Experiment gives InAgSe2 (I-42d) a volume of 27.27 Å³/atom (diffraction). When chalcopyrite InAgSe2 (No. 122) is calculated with r²SCAN, the V/N is 28.1 Å3/atom.